When Na<sub>2</sub>SO<sub>3</sub> (sodium sulfite) in P-3, no. 147 (on the r2SCAN structure) is calculated with RPA, the formation energy is -1.85 eV/atom. In experiments on it, the formation enthalpy is -263.1 kcal/mol (298 K).

When CuSiO3·H2O in R-3 is calculated with RPBE, the formation energy is -1.40 eV/atom. In the lab, it shows a formation enthalpy of -324.8 kcal/mol for CuSiO3(H2O) (dioptase).

When rutile-type ruthenium dioxide is calculated with RPBE, the formation energy is -0.85 eV/atom. Experiment gives it a formation enthalpy of -305 kJ/mol (tetragonal, 298 K).

When UAs<sub>2</sub> (uranium diarsenide) in P4/nmm, no. 129 is calculated with r²SCANh, the formation energy is -1.05 eV/atom. In the lab, it shows a formation enthalpy of -251 kJ/mol, or -0.8671 eV/atom (298 K).

When orthoferrite SmFeO3 in Pnma is calculated with r2SCAN meta-GGA, the formation energy is -2.78 eV/atom. When it is measured, the formation enthalpy is -1355 kJ/mol (298.15 K, solid-state electrochemical cells and DSC).

When NiWO<sub>4</sub> (nickel tungstate) in P2/c, no. 13 is calculated with r²SCAN0, the formation energy is -2.18 eV/atom. Experimentally, it has a formation enthalpy of -1128.4 kJ/mol (298 K).

We ran B3LYP on diyttrium carbide electride in R-3m, no. 166 and found that its formation energy is -0.45 eV/atom.

We ran HSE06, corrected for spin-orbit coupling on ZrTe<sub>3</sub>O<sub>8</sub> in Ia-3, no. 206 and found that its formation energy is -1.61 eV/atom.

We ran DFT-LDA on UO<sub>2</sub> (uranium dioxide) in Fm-3m, no. 225 and found that its formation energy is -3.52 eV/atom. In the lab, it shows a formation enthalpy of -1085 kJ/mol, or -3.7484 eV/atom (uraninite, 298.15 K, combustion calorimetry).

When α-lithium metaborate is calculated with SCAN, the formation energy is -2.58 eV/atom. When it is measured, the formation enthalpy is -246.7 kcal/mol, or -2.674 eV/atom (298 K).

When MgIn2S4 in Imma is calculated with MS2, the formation energy is -0.90 eV/atom.

When Ba<sub>4</sub>Ge<sub>3</sub>S<sub>9</sub>Cl<sub>2</sub> in P6<sub>3</sub>, no. 173 is calculated with HSEsol, the formation energy is -1.55 eV/atom.

When NaYbP<sub>2</sub>S<sub>6</sub> in P-1, no. 2 is calculated with r²SCAN+D3, the formation energy is -1.00 eV/atom.

We ran B3LYP on demicheleite-(Br) (BiSBr) in Pnma (remark: it relaxed far from the starting structure) and found that its formation energy is -0.57 eV/atom. Experiment gives it a formation enthalpy of -168.2 kJ/mol (powder, 298 K, decomposition pressure measurements).

We ran DFT (PBE) on ThO2 in Fm-3m and found that its formation energy is -3.88 eV/atom. Experimentally, it has a formation enthalpy of -1231 kJ/mol (fluorite, 298 K).

When sulvanite Cu3NbS4 in P-43m is calculated with OFR2, the formation energy is -0.65 eV/atom.